LaSO (Cmce) was studied in GGA-PBEsol, where its a-axis lattice constant equals 13.15 angstrom, its lattice constant b equals 5.868 angstrom, its lattice parameter c equals 5.863 angstrom, its density ρ equals 5.491 g/cm3, its average nearest-neighbour interatomic distance equals 2.280 angstrom and its shortest nearest-neighbor distance equals 2.103 angstrom. When it is measured, a = 13.215, b = 5.943, c = 5.938 Å (diffraction, on the paper's own axes).

Within PET-OMAD-S (machine-learned potential), orthorhombic Mg4Cd4S4TeSe3 (No. 44) is found to have a Voigt–Reuss–Hill shear modulus of 14.73 GPa, a Hill-averaged Young's modulus of 40.27 GPa, a highest zone-center phonon frequency of the computed cell of 333.1 1/cm and a ΔE_mix vs. Pmm2 MgCdSSe and Pmm2 MgCdSTe of 5.555 meV/atom.

Within GGA-PBE, the point defect W_Se^{0} in trigonal WMoSeTe3 (No. 156) (24-atom cell, from the pure elements) (remark: doubtful: it includes the strain energy of another functional's geometry) is found to have a formation enthalpy of 5.24 eV.

a (110)-oriented L10 MnGa surface (No. 123) (15.1 Å film) was studied in DFT-LDA, where its work function Φ equals 4.75 eV.

A film, in (010) orientation, of PdAuSn8 (about 12 Å thick (on the ordered crystal's own axes), with Sb for the outermost Sn) was studied in GGA-PBEsol, where its average nearest-neighbour interatomic distance equals 2.776 angstrom, its out-of-plane distance between the outermost atoms equals 8.934 angstrom and its dNN between a substituted site and the rest of the film equals 2.771 angstrom.

a (110)-oriented tetragonal ScAlN2 surface (No. 123) (8.6 Å film) was studied in GGA-PBEsol, where its electron affinity χ equals 2.40 eV.

Within DFT-LDA, Co substituting for Fe in marcasite FeTe2 (Pnnm) (25% Co) is found to have a DOS within ~0.4 eV of EF of 0.579 states/eV per atom.

The point defect Si_N in cubic boron nitride (BN) (No. 216) (1 in 27) was studied in PBE+D3 (remark: doubtful: the moment doesn't fit the electron count, so bands are partly filled on this k-mesh), where its total magnetization of the cell equals 0.775 μ_B and its max. atomic spin moment ms equals 0.159 μ_B.

Within PBE+D3(BJ), WMoS2Te2 (Pm) is found to have an average interlayer spacing of 6.401 angstrom.

Within optB88-vdW, Al substituting for Ga (4-fold site) in Ga4SnO8 (C2/m) (1 in 8) is found to have a substitution energy E_sub of -3.25 eV.

The point defect V_Pb^{0} (site 1 of 2) in monoclinic lead zirconate titanate 50/50 (Pb2ZrTiO6) (No. 8) (30-atom cell, from the pure elements) was studied in r2SCAN+rVV10 (remark: doubtful: it includes the strain energy of another functional's geometry), where its formation enthalpy equals 5.29 eV.

A neutral Zn vacancy in ZnCd3S4 (P-43m) (32-atom cell) was studied in r²SCAN, where its average displacement of first-nearest-neighbor atoms away from the defect site equals 0.000 angstrom and its max. displacement of host atoms equals 0.051 angstrom.